Bi2Mo2O9 [P21/c] / r2SCAN+D3 (remark: D3 may have made this false; without LO-TO splitting) / highest zone-center phonon frequency 922 cm-1
Ag2WO4 [Pnn2] / PET-OMat, harmonic, on a structure that the potential relaxed and DFT didn't (remark: without LO-TO splitting) / highest zone-center phonon frequency 835 cm-1; vs measured: Ag2WO4 (Fd-3m): highest zone-centre phonon 912 cm⁻¹ (powder, micro-Raman)
perovskite RbCoF3 / AM05 (remark: without LO-TO splitting) / highest zone-center phonon frequency 356 cm-1; vs measured: highest zone-centre phonon 372.6 cm⁻¹ (infrared reflectivity fit)
xenotime HoPO4 / revPBE (remark: without LO-TO splitting) / highest zone-center phonon frequency 999 cm-1; vs measured: highest zone-centre phonon 1055 cm⁻¹ (295 K, micro-Raman)
tetragonal SrMoO4 / PBE+D3 (remark: without LO-TO splitting) / highest zone-center phonon frequency 879 cm-1; vs measured: highest zone-centre phonon 886 cm⁻¹ (powder, FT-Raman)
rock salt CaS / PET-OMat, harmonic, on a structure that the potential relaxed and DFT didn't (remark: without LO-TO splitting) / highest zone-center phonon frequency 217 cm-1; vs measured: highest zone-centre phonon 229 cm⁻¹ (single crystal, infrared reflection)
3R-CuCrO2 / vdW-DF3-opt2 (remark: without LO-TO splitting) / highest zone-center phonon frequency 672 cm-1; vs measured: highest zone-centre phonon 703 cm⁻¹ (3-layer polytype, powder, Raman)
delafossite CuInO2 [R-3m] / BLYP (remark: without LO-TO splitting) / highest zone-center phonon frequency 604 cm-1; vs measured: highest zone-centre phonon 678 cm⁻¹ (3-layer polytype, powder, Raman)
CaO / PET-OMAD, harmonic, on a structure that the potential relaxed and DFT didn't (remark: without LO-TO splitting) / highest zone-center phonon frequency 270 cm-1; vs measured: highest zone-centre phonon 295 cm⁻¹ (infrared dielectric response)
double perovskite Ba2MgWO6 [Fm-3m] / rVV10 (remark: without LO-TO splitting) / highest zone-center phonon frequency 773 cm-1; vs measured: highest zone-centre phonon 812 cm⁻¹ (powder, Raman)
frankdicksonite (BaF2) / BLYP (remark: without LO-TO splitting) / highest zone-center phonon frequency 226 cm-1; vs measured: highest zone-centre phonon 240.9 cm⁻¹ (fluorite, single crystal, 300 K, Raman spectroscopy)
chalcopyrite AgGaS2 [I-42d] / HSE06+D3 (remark: without LO-TO splitting) / highest zone-center phonon frequency 383 cm-1; vs measured: highest zone-centre phonon 368.3 cm⁻¹ (E(TO) mode)
anatase TiO2 [I41/amd] / HSE06+D3 (remark: without LO-TO splitting) / highest zone-center phonon frequency 655 cm-1; vs measured: highest zone-centre phonon 639 cm⁻¹ (anatase, powder, Raman)
BaMnO3 [P63mc] / PET-OMat, harmonic, on a structure that the potential relaxed and DFT didn't (remark: without LO-TO splitting) / highest zone-center phonon frequency 638 cm-1; vs measured: highest zone-centre phonon 660 cm⁻¹ (single crystal, 295 K, Raman)
ZnAl2O4 spinel [Fd-3m] / r2SCAN, harmonic (remark: without LO-TO splitting) / highest zone-center phonon frequency 781 cm-1; vs measured: highest zone-centre phonon 758 cm⁻¹ (single crystal, Raman)
cubic Ag2MoO4 / r²SCAN (remark: without LO-TO splitting) / highest zone-center phonon frequency 866 cm-1; vs measured: highest zone-centre phonon 873 cm⁻¹ (powder, micro-Raman)
KLuW2O8 [C2/c] / SCAN (remark: without LO-TO splitting) / highest zone-center phonon frequency 954 cm-1
rock salt SrO / PBE (remark: without LO-TO splitting) / highest zone-center phonon frequency 189 cm-1; vs measured: highest zone-centre phonon 224.2 cm⁻¹ (TO mode)
chalcopyrite AgGaTe2 / r2SCAN0 (remark: without LO-TO splitting) / highest zone-center phonon frequency 210 cm-1
roquesite (CuInS2) / LDA (remark: without LO-TO splitting) / highest zone-center phonon frequency 331 cm-1; vs measured: highest zone-centre phonon 328 cm⁻¹ (infrared spectroscopy)
rock salt PbTe [Fm-3m] / AM05 (remark: without LO-TO splitting) / highest zone-center phonon frequency 36 cm-1; vs measured: highest zone-centre phonon 18 cm⁻¹ (rock salt, 5 K, optical spectroscopy)
WTe2 [Pmn21] / optB88-vdW (remark: without LO-TO splitting) / highest zone-center phonon frequency 227 cm-1
SbSeI [Pnma] / revPBE+D3 (remark: without LO-TO splitting) / highest zone-center phonon frequency 208 cm-1; vs measured: SbSeI (Pnma): highest zone-centre phonon 206 cm⁻¹ (film, Raman scattering)
tiemannite (HgSe) / vdW-DF2 (remark: without LO-TO splitting) / highest zone-center phonon frequency 96 cm-1; vs measured: highest zone-centre phonon 132 cm⁻¹ (far-infrared reflectivity)
zinc blende GaN [F-43m] / PBEsol (remark: without LO-TO splitting) / highest zone-center phonon frequency 537 cm-1; vs measured: highest zone-centre phonon 552 cm⁻¹
B1 LiH / vdW-DF3-opt2 (remark: without LO-TO splitting) / highest zone-center phonon frequency 589 cm-1; vs measured: highest zone-centre phonon 592.4 cm⁻¹
wolframite-type MgWO4 [P2/c] / r²SCAN (remark: without LO-TO splitting) / highest zone-center phonon frequency 921 cm-1; vs measured: highest zone-centre phonon 916.8 cm⁻¹ (wolframite, highest Raman-active mode (Ag); infrared modes not listed, Raman spectroscopy)
scheelite LiYF4 / optB86b-vdW (remark: without LO-TO splitting) / highest zone-center phonon frequency 472 cm-1; vs measured: highest zone-centre phonon 447 cm⁻¹ (Raman)
SrFe2As2 [I4/mmm] / LDA (remark: without LO-TO splitting) / highest zone-center phonon frequency 338 cm-1; vs measured: highest zone-centre phonon 264 cm⁻¹ (tetragonal ThCr2Si2 type, 300 K, polarized Raman scattering)
rock salt NaF / PET-OMat, harmonic, on a structure that the potential relaxed and DFT didn't (remark: without LO-TO splitting) / highest zone-center phonon frequency 228 cm-1; vs measured: highest zone-centre phonon 250.5 cm⁻¹
ZrS3 [P21/m] / HSEsol (remark: without LO-TO splitting) / highest zone-center phonon frequency 557 cm-1; vs measured: highest zone-centre phonon 530 cm⁻¹ (298 K, Ag mode, Raman)
monoclinic CuO [C2/c] / PET-OMat, harmonic, on a structure that the potential relaxed and DFT didn't (remark: without LO-TO splitting) / highest zone-center phonon frequency 518 cm-1; vs measured: highest zone-centre phonon 633.5 cm⁻¹ (monoclinic tenorite, powder, in situ Raman)